1. L12-ordered AgAu₃, +1.5% biaxial strain in the (001) plane, other dimensions held: BLYP density of states within about 0.2 eV of the Fermi energy 0.301 states/eV per atom, average Fermi velocity 10.40 10⁵ m/s, strain energy 5.428 meV atom⁻¹, mean in-plane normal stress in the tension-positive convention 2.776 GPa
2. alpha-quartz GeO₂, at 4.5 GPa: AM05 cell volume per atom 12.6 A^3/atom [observed: GeO2 (P3121) at ambient pressure: volume 13.54 Å³/atom (298 K, diffraction)]
3. SeTi (P6₃/mmc), -2.4% biaxial strain in the (0001) plane: PBEsol density of states within about 0.2 eV of the Fermi energy 0.450 states/eV per atom, strain energy 11.58 meV atom⁻¹, mean in-plane normal stress in the tension-positive convention -5.151 GPa
4. L12 GaPt₃ (Pm3̄m): PET-MAD-S 1.6 (machine-learned potential) cell volume per atom 14.9 A^3/atom [observed: GaPt3 (P4/mbm): volume 14.76 Å³/atom (diffraction)]
5. ordered NaCl₀.₅Br₀.₅ (R3̄m), +2% biaxial strain in the (10-10) plane, other dimensions held: PBE (remark: without LO-TO splitting) highest Γ-point phonon frequency 192 cm⁻¹
6. GeO₈PbSiZr (P2): MACE-MPA-0 (machine-learned potential) heat of formation -2.10 eV atom⁻¹
7. CsO (Immm): SevenNet-l3i5 (machine-learned potential) cell volume per atom 27.7 A^3/atom [observed: volume 26.11 Å³/atom (diffraction)]
8. NbW₃ (Fm3̄m): PBEsol cell volume per atom 16.0 A^3/atom
9. Br₅ClFeMg₂ (P3m1): rVV10 unit-cell edge length a 3.797 Å, unit cell dimension c 18.38 Å, crystal density 3.904 g/cc, mean nearest-neighbor separation 2.645 Å
10. GaTe, free-standing 2D crystal, on the lattice of GaSe: PBEsol electron effective mass m* 0.27 m₀
11. BiGeScTe₄ (I4̄m2), +1% uniaxial strain along [001]: r2SCAN cell volume per atom 32.1 A^3/atom
12. BaClI (F4̄3m), on the lattice of SrClI: PBEsol stiffness matrix element C11 64.34 GPa, stiffness matrix element C12 34.52 GPa, stiffness matrix element C44 -0.58 GPa
13. Co₃GePtSi₃ (R3): PBE heat of formation -0.41 eV atom⁻¹
14. Al₆NbTi (C2/m), -1.2% biaxial strain in the (100) plane: PBEsol unit-cell edge length a 9.415 Å, unit-cell parameter b 3.772 Å, unit cell dimension c 7.552 Å, crystal density 4.093 g/cc, mean nearest-neighbor separation 2.664 Å, shortest bond length from Al to its first coordination sphere 2.653 Å
15. Au₂MgPbSn₂ (R3m): LDA heat of formation -0.21 eV atom⁻¹
16. La2CuHfS6 (Fm-3m): PBEsol heat of formation -1.36 eV atom⁻¹
17. Bi2O3 (P-3m1): MACE-MPA-0 (machine-learned potential) cell volume per atom 15.8 A^3/atom [observed: Bi2O3 (P-421c): volume 16.91 Å³/atom (diffraction)]
18. CdGa₄MgO₈ (F4̄3m), +2% biaxial strain in the (001) plane: PBEsol (remark: doubtful) hole conductivity effective mass (directional harmonic mean) 1.046 m₀
19. C₃Ta₂V (Immm), +1.5% biaxial strain in the (100) plane: RPBE calculated energy gap 0.00 eV
20. Sc2O3 (R-3), at 4 GPa: rigid-ion Morse (force field) enthalpy with the R3̄c phase taken as zero 112.5 meV atom⁻¹
21. GeN₄Sn₂ (Pm), at 2 GPa: HSE06+D3(BJ) calculated energy gap 1.81 eV
22. As2Te3, sheet: PBE+D3 electron affinity (EA) 4.21 eV
23. LiHgSn (P63/mmc): r²SCAN+SOC (remark: doubtful) density of states within about 0.2 eV of the Fermi energy 0.398 states/eV per atom
24. HfN (P6₃/mmc), +1.6% uniaxial strain along [0001]: PBE (remark: without LO-TO splitting) highest Γ-point phonon frequency 612 cm⁻¹
25. CuAlO2 (Pna21), +1% biaxial strain in the (010) plane: PBEsol strain energy 0.958 meV atom⁻¹, mean in-plane normal stress in the tension-positive convention 1.601 GPa
26. CaO₆SrZr₂ (Cmmm): PBE0@PBE calculated energy gap 5.87 eV
27. Mo (P6₃/mmc): spline MEAM (force field) cell volume per atom 15.3 A^3/atom [observed: Mo (Im-3m): volume 15.58 Å³/atom (diffraction)]
28. rutile (O₂Ti), +2% uniaxial strain along [100], other dimensions held: PBEsol lowest ω_opt(Γ) (< 0 if imaginary) -57.65 cm⁻¹, mean electronic dielectric constant ε∞ 7.941, directionally averaged long-wavelength refractive index 2.818 [observed: unstrained O2Ti (rutile, P42/mnm): electronic permittivity 7.3 (square of refractive index), refractive index 2.616 (at 589 nm, lower of two principal indices)]
29. O₃PdSr₂ (Immm), +0.75% biaxial strain in the (100) plane: PBE strain energy 1.364 meV atom⁻¹, mean in-plane normal stress in the tension-positive convention 2.019 GPa
30. LuPd₂ (I4/mmm), on the lattice of LuAg2: PBE (remark: doubtful) average Fermi velocity 4.178 10⁵ m/s
31. Hf (Fm-3m): r2SCAN cell volume per atom 22.3 A^3/atom [observed: Hf (P63/mmc): volume 22.35 Å³/atom (diffraction)]
32. Ag₂HgSn (F4̄3m): PBEsol density of states within about 0.2 eV of the Fermi energy 0.405 states/eV per atom, average Fermi velocity 9.996 10⁵ m/s